[r2SCAN] MgSiSe₃ (Cm): theoretical electronic band gap = 0.86 eV
[r2SCAN] Er₂O₂Se (erbium oxyselenide) (P-3m1) (remark: 4f levels left out): theoretical electronic band gap = 2.55 eV
[r2SCAN+rVV10] PbSiF₆ (lead fluorosilicate) (P2/c): theoretical electronic band gap = 6.55 eV
[HSE06] MnGe₃O₈ (Cmmm): theoretical electronic band gap = 3.10 eV
[r2SCAN] BaSrMg₃F₁₀ (P2₁/c): theoretical electronic band gap = 8.02 eV
[HSE06] CdBe₄Te₅ (P-4m2): theoretical electronic band gap = 2.31 eV
[HSE06] Sb₃O₃(BO₃) (P2₁): theoretical electronic band gap = 3.74 eV
[HSE06] Cu₄Al₄Si₇P₁₂Se₄ (P-4): theoretical electronic band gap = 1.92 eV
[HSE06] TlSiSe₃ (R-3): theoretical electronic band gap = 0.57 eV
[HSEsol] MgAu₂HfS₄ (C2/c): theoretical electronic band gap = 1.94 eV
[PBE0] BaMg(TeO₃)₂ (Pnma): theoretical electronic band gap = 5.54 eV
[r2SCAN] ScNbO₄ (scandium niobate) (P2₁2₁2): theoretical electronic band gap = 3.02 eV [experimental value: ScNbO4 (monoclinic wolframite-type, P2/c): band gap 4.8 eV (powder, UV-vis diffuse reflectance)]
[HSE06] Sr₃PbHf₄Ge₄O₂₀ (P-1): theoretical electronic band gap = 5.13 eV
[HSE06] AgMgHgAlO₄ (P2/m): theoretical electronic band gap = 2.36 eV
[r2SCAN] Ga₃AlO₆ (P-1): theoretical electronic band gap = 3.41 eV [experimental value: Al0.5Ga1.5O3 (alloy, monoclinic beta, C2/m): band gap 5.15 eV (film, XPS energy loss onset)]
[HSE06] HgGa₂GeAs₄ (I-4): theoretical electronic band gap = 0.08 eV
[r2SCAN+U] HgNiO₂ (R-3m): theoretical electronic band gap = 1.39 eV
[r2SCANh] InGa₇N₈ (Cm): theoretical electronic band gap = 2.62 eV
[HSE06] calcium metaborate(II): theoretical electronic band gap = 7.90 eV
[HSE06] Pt₃HfS₈ (P-3m1): theoretical electronic band gap = 1.57 eV
[r2SCANh] MgTc(BO₃)₂ (R-3): theoretical electronic band gap = 3.19 eV
[HSE06] Hf₄GeN₃ (P6₃/mmc): theoretical electronic band gap = 0.00 eV
[r2SCAN+rVV10] CuZn₂Ga (Pmm2): theoretical electronic band gap = 0.00 eV
[DD-r2SCANH with spin-orbit coupling] Cs₄Fe₃AuAl₃H₁₈ (P-1): theoretical electronic band gap = 4.22 eV
[HSE06] wurtzite GaN (P63mc): theoretical electronic band gap = 3.16 eV [experimental value: band gap 3.4 eV (wurtzite, optical)]
[r2SCAN] Hf₅C₄Cl₂ (P-3m1): theoretical electronic band gap = 0.00 eV
[r2SCAN] KIrO2 (P63/mmc): theoretical electronic band gap = 2.13 eV
[HSE06] B₃ON₂F (P2₁): theoretical electronic band gap = 6.20 eV
[HSE06] SnP2O7 (P63/m): theoretical electronic band gap = 6.33 eV
[HSE06+D3] Ag₂CdGeO₄ (Pmn2₁): theoretical electronic band gap = 1.45 eV
[HSE06] CsYFeS₃ (Cmcm): theoretical electronic band gap = 2.04 eV
[r2SCAN+U] Cu₂ThO₄ (I4₁/a): theoretical electronic band gap = 1.79 eV